Nb₂TaMo₃ [#35] | vdW-DF3-opt1 | V/N 16.5 Å3/atom
WMo₃ [#65] | r²SCAN+SOC | V/N 15.7 Å3/atom
Cd3Zn2STe4 [Imm2] | Stillinger-Weber (force field) | V/N 29.8 Å3/atom
Cu₃AsS₄ [#215], ε_biax = +1% in the (111) plane | DFT (r2SCAN) | V/N 18.4 Å3/atom; vs experimental value: unstrained Cu3AsS4 (Pmn21): volume 18.46 Å³/atom (diffraction)
K₂Na₂SiO₄ [#12] | r²SCAN+D3(BJ) | V/N 13.2 Å3/atom
CdZn4Se4Te [Imm2], at 1.5 GPa | Stillinger-Weber (force field) | V/N 24.3 Å3/atom
RuPtAl₂ [#123] | DFT-PBEsol | V/N 13.5 Å3/atom
MgZnSe2 [P-4m2] | PET-OMAD-S (machine-learned potential) | V/N 24.2 Å3/atom
Co₃PtN [#221], ε_biax = +1% in the (001) plane | hybrid DFT (HSE06) | V/N 11.3 Å3/atom
Ti4MoAl3 [I4/mmm] | OFR2 | V/N 15.7 Å3/atom
NaInSTe [Cc] | DFT (r2SCAN) | V/N 31.8 Å3/atom
TiOsGa₂ [#216] | BEEF-vdW | V/N 15.0 Å3/atom
BaNi₃ [#166], +2% uniaxial deformation along [0001] | hybrid DFT (HSE06) | V/N 19.4 Å3/atom
MgSnS₂ [#186] | SCAN+rVV10 | V/N 24.7 Å3/atom
filled β-cristobalite-type CsTaN₂ | PET-OMat-S (machine-learned potential) | V/N 22.5 Å3/atom
HfGe₂Si₃N₈ [#166] | DFT (LDA) | V/N 9.5 Å3/atom